- Ni2CoTiGe2 [#99]: PBEsol aggregate shear-wave velocity V_S 2.365 km s⁻¹, θ_D from elastic constants 338.7 K
- Cd2Hg2SeTe3 [Cm]: Stillinger-Weber (force field) aggregate shear-wave velocity V_S 1.623 km s⁻¹, θ_D from elastic constants 169.9 K
- MnKAs [#129], under an applied pressure of 4.5 GPa: PBEsol aggregate shear-wave velocity V_S 2.156 km s⁻¹, θ_D from elastic constants 268.0 K
- TiWAl10 [P312]: r2SCAN aggregate shear-wave velocity V_S 4.163 km s⁻¹, θ_D from elastic constants 550.8 K
- CdNa2SiSeS3 [#36]: PET-OMat-S (machine-learned potential) aggregate shear-wave velocity V_S 1.835 km s⁻¹, θ_D from elastic constants 216.2 K
- MnFe4Pt2Ni [Pm]: MACE-MPA-0 (machine-learned potential) aggregate shear-wave velocity V_S 2.568 km s⁻¹, θ_D from elastic constants 363.1 K
- HgCdTl4S4 [#10]: r2SCAN aggregate shear-wave velocity V_S 0.908 km s⁻¹, θ_D from elastic constants 99.18 K
- BiLiK2 [#63]: optPBE-vdW aggregate shear-wave velocity V_S 1.586 km s⁻¹, θ_D from elastic constants 156.7 K
- rock-salt SnSb: BEEF-vdW aggregate shear-wave velocity V_S 1.906 km s⁻¹, θ_D from elastic constants 202.2 K [experiment: SnSb (rhombohedral, incommensurately modulated superlattice, R-3m): Debye temperature = 208 K (calorimetric, specific heat)]
- CrAg3 [I4/mmm]: PBEsol aggregate shear-wave velocity V_S 2.156 km s⁻¹, θ_D from elastic constants 284.0 K
- RuCo3La2Ge4 [#115]: r2SCAN aggregate shear-wave velocity V_S 2.855 km s⁻¹, θ_D from elastic constants 363.1 K
- ordered ZnSe0.5Te0.5 [#8]: PBEsol aggregate shear-wave velocity V_S 2.127 km s⁻¹, θ_D from elastic constants 241.7 K
- Zn2Cd2SeTe3 [#38]: PET-OMat-S+D3(BJ) (machine-learned potential) aggregate shear-wave velocity V_S 1.722 km s⁻¹, θ_D from elastic constants 185.5 K
- Y2Si2S7 [#12]: r2SCAN aggregate shear-wave velocity V_S 2.993 km s⁻¹, θ_D from elastic constants 343.4 K
- Li3Ni12Co [#123]: r2SCAN aggregate shear-wave velocity V_S 3.105 km s⁻¹, θ_D from elastic constants 470.9 K
- Ce2NOCl [#156]: PBEsol aggregate shear-wave velocity V_S 2.558 km s⁻¹, θ_D from elastic constants 319.7 K